{"compound": "rhombohedral Ge2PdSe2", "space_group": "#148", "method": "DFT-HSE06", "calculated bandgap energy [eV]": 0.0}
{"compound": "hexagonal K-Pt-Au compound K3Pt4Au11", "space_group": "#191", "method": "DFT-r2SCAN", "calculated bandgap energy [eV]": 0.0}
{"compound": "tetragonal Ag2HgI4 (silver mercury iodide)", "space_group": "#111", "method": "DD-r2SCANH with spin-orbit coupling", "calculated bandgap energy [eV]": 2.2, "experiment": "Ag2HgI4 (I-4): band gap = 2.45 eV (nanostructure, diffuse reflectance)"}
{"compound": "tetragonal CrO4Sb", "space_group": "#109", "method": "r2SCAN+U", "calculated bandgap energy [eV]": 1.5}
{"compound": "orthorhombic BiCdIO2", "space_group": "#63", "method": "DFT-HSE06", "calculated bandgap energy [eV]": 2.5, "experiment": "BiCdIO2 (alloy, I4/mmm): band gap = 2.52 eV (nanostructure, optical absorption edge)"}
{"compound": "rhombohedral BaN6", "space_group": "#166", "method": "DFT-HSE06", "calculated bandgap energy [eV]": 5.1}
{"compound": "rhombohedral Cl3Ge", "space_group": "#148", "method": "DFT-HSE06", "calculated bandgap energy [eV]": 4.8}
{"compound": "orthorhombic LaPt2Si (lanthanum platinum silicide)", "space_group": "#63", "method": "DFT-r2SCAN", "calculated bandgap energy [eV]": 0.0}
{"compound": "NbO2Br", "space_group": "Cm", "method": "r2SCAN+rVV10", "calculated bandgap energy [eV]": 2.1}
{"compound": "hexagonal ordered LiBa0.5Sr0.5Sb", "space_group": "#194", "method": "DFT-HSE06", "calculated bandgap energy [eV]": 1.2}
{"compound": "tetragonal BaNbN2 (barium niobium nitride)", "space_group": "#129", "method": "r2SCAN+rVV10", "calculated bandgap energy [eV]": 0.0}
{"compound": "hexagonal CaY2Te3 (calcium yttrium telluride)", "space_group": "#194", "method": "r2SCAN+rVV10", "calculated bandgap energy [eV]": 0.0}
{"compound": "YThSe2", "space_group": "R-3m", "method": "DFT-PBEsol", "calculated bandgap energy [eV]": 0.0}
{"compound": "tetragonal Li-Ba-Zn compound Li7BaZn", "space_group": "#123", "method": "DFT-r2SCAN", "calculated bandgap energy [eV]": 0.0}
{"compound": "rhombohedral CaGeO3", "space_group": "#167", "method": "DFT-HSE06", "calculated bandgap energy [eV]": 3.7}
{"compound": "orthorhombic Cs2Te3 (cesium telluride)", "space_group": "#36", "method": "DFT-HSE06", "calculated bandgap energy [eV]": 1.2}
{"compound": "monoclinic ZnGa2P4 (zinc gallium phosphide)", "space_group": "#5", "method": "DFT-HSE06", "calculated bandgap energy [eV]": 1.3}
{"compound": "tetragonal K2HgTe2 (potassium mercury telluride)", "space_group": "#139", "method": "DD-r2SCANH with spin-orbit coupling", "calculated bandgap energy [eV]": 2.8}
{"compound": "rhombohedral Ti3Au2C2 (titanium gold carbide)", "space_group": "#166", "method": "DFT-r2SCAN", "calculated bandgap energy [eV]": 0.0}
{"compound": "rhombohedral Se3Si4", "space_group": "#148", "method": "G0W0 with spin-orbit coupling", "calculated bandgap energy [eV]": 2.1}
{"compound": "orthorhombic PbS (lead sulfide)", "space_group": "#71", "method": "G0W0 with spin-orbit coupling", "calculated bandgap energy [eV]": 1.1, "experiment": "PbS (Fm-3m): band gap = 0.4 eV (298 K)"}
{"compound": "rhombohedral ordered KTa0.5Nb0.5O3", "space_group": "#160", "method": "DFT-HSE06", "calculated bandgap energy [eV]": 3.7, "experiment": "KTa0.5Nb0.5O3 (alloy): band gap = 3.6 eV"}
{"compound": "orthorhombic K-Cd-Sn compound K2CdSn", "space_group": "#63", "method": "r2SCAN+rVV10", "calculated bandgap energy [eV]": 0.1}
{"compound": "ZnAlSbS", "space_group": "R3m", "method": "DFT-HSE06", "calculated bandgap energy [eV]": 0.7}